Task: estimate the DFT-r2SCAN result for Ta₈Nb₂VMo (space group I4/mmm, tetragonal).
Answer: density of states within about 0.4 eV of the Fermi level 1.239 states/eV per atom

Task: estimate the DFT-HSE06 result for U2Pd2Sn (space group P4/mbm).
Answer: density of states within about 0.2 eV of the Fermi level 0.584 states/eV per atom, spin polarisation near the Fermi level 7.49 % and largest spin moment on one atom 2.030 μB
In the lab, it shows an ordered moment of 2 μB (for U, give or take 0.1, at 10 K, by neutron diffraction).

Task: estimate the DFT-r2SCAN result for CdAs2 (space group I4122) (-0.8% biaxial strain in the (100) plane).
Answer: volume 25.3 Å³/atom

Task: estimate the DFT-PBEsol result for L12 ZrIr3 (space group Pm-3m).
Answer: energy of formation -0.75 eV/atom

Task: estimate the MGGAC result for ordered In₀.₅Al₀.₅P₀.₅As₀.₅ (space group P3m1, trigonal).
Answer: mean electron mass 0.39 m_e

Q: What does LDA (VWN) give for CrFePt₆ (space group P4/mmm, tetragonal)?
A: The density of states within about 0.2 eV of the Fermi level is 1.345 states/eV per atom, the spin polarisation near the Fermi level is 22.50 % and the largest spin moment on one atom is 3.198 μB.

Task: estimate the HISS result for C6H8N10O10 (space group P-1) (at 3 GPa).
Answer: mean electron mass 3.39 m_e

Q: What does DFT-PBEsol give for Fe5Pt2PdNi2 (space group P4/mmm)?
A: The volume is 12.4 Å³/atom.

Q: What does DFT-HSE06 give for CoCu₈ (space group I4/mmm, tetragonal) (remark: doubtful: it includes the strain energy of another functional's geometry)?
A: The energy of formation is 0.03 eV/atom.

Q: What does rVV10 give for AsSI (space group P1̄, triclinic)?
A: The mean electron mass is 0.49 m_e.

Task: estimate the DFT-r2SCAN result for ZnO (space group P3m1).
Answer: calculated band gap 1.15 eV
In experiments on ZnO (P63mc), the band gap is 3.44 eV.

Task: estimate the HSE12s result for TeP₂O₆F₂ (space group P3̄, trigonal) (+2% (0001) biaxial strain).
Answer: calculated band gap 5.08 eV

Q: What does DFT-PBEsol give for UNi₂In (space group Fm3̄m, cubic) (+3.6% biaxial strain parallel to (001), zero out-of-plane strain) (remark: without LO-TO splitting)?
A: The top optical phonon is 150 cm-1.

Q: What does DFT-PBEsol give for Ti2V2CN3 (space group Cmmm) (+2.4% uniaxial strain along [001])?
A: The volume is 9.2 Å³/atom.

Task: estimate the DFT-PBEsol result for Ni5SnAs2 (space group Immm).
Answer: bulk modulus 169 GPa

Task: estimate the r2SCAN+D3(BJ) result for SnIn₆Te₁₀ (space group R3̄m, rhombohedral) (lattice fixed to that of SnSb₆Te₁₀).
Answer: density of states within about 0.4 eV of the Fermi level 0.348 states/eV per atom

Task: estimate the EAM (force field) result for FeCo3Ni12 (space group P4/mmm) (remark: without LO-TO splitting).
Answer: top optical phonon 317 cm-1

Task: estimate the PET-OMat-S (machine-learned potential) result for Fe4Ga3Ge (space group P4/mmm).
Answer: shear modulus (Hill average) 66.67 GPa, Young's modulus (Hill average) 176.9 GPa, elastic constant C11 238.0 GPa, elastic constant C12 140.1 GPa, elastic constant C13 136.7 GPa and elastic constant C33 230.8 GPa

Task: estimate the MACE-MPA-0 (machine-learned potential) result for LiZn2ScO4 (space group I-42m).
Answer: bulk modulus 101 GPa

Task: estimate the PET-OMat-S (machine-learned potential) result for Pt₂NiGa (space group P4/mmm, tetragonal) (remark: without LO-TO splitting).
Answer: top optical phonon 222 cm-1

Task: estimate the r2SCANh result for ordered Mg₀.₂Cd₀.₄Hg₀.₄Te (space group I4̄m2, tetragonal).
Answer: calculated smallest direct gap 1.070 eV

Q: What does r2SCAN+SOC give for LaCu5 (space group F-43m)?
A: The energy of formation is -0.09 eV/atom.
Measurements on LaCu5 (P6/mmm) find a formation enthalpy of -75.7 kJ/mol (298 K).

Task: estimate the r2SCAN+rVV10 result for Mg₃Sn₅ (space group Pmmm, orthorhombic) (lattice fixed to that of In₃Sn₅) (remark: doubtful).
Answer: density of states within about 0.2 eV of the Fermi level 0.421 states/eV per atom

Q: What does DFT-PBEsol give for Mn₂Pd₄InSn (space group R3̄m, rhombohedral) (non-spin-polarized)?
A: The density of states within about 0.4 eV of the Fermi level is 1.864 states/eV per atom and the energy relative to the ferromagnetic start is 1804 meV per Mn atom.